First-principles data

compound & space group & case & theory & theoretical opt. band gap [eV] & measured \\
\hline
Tl3TaS4 & I-43m & on the r2SCAN+rVV10 structure & r2SCAN+rVV10 with independent particles and HSE06's gap, where absorption reaches 1 per μm & 3.43 & band gap 2.7 eV (optical absorption edge) \\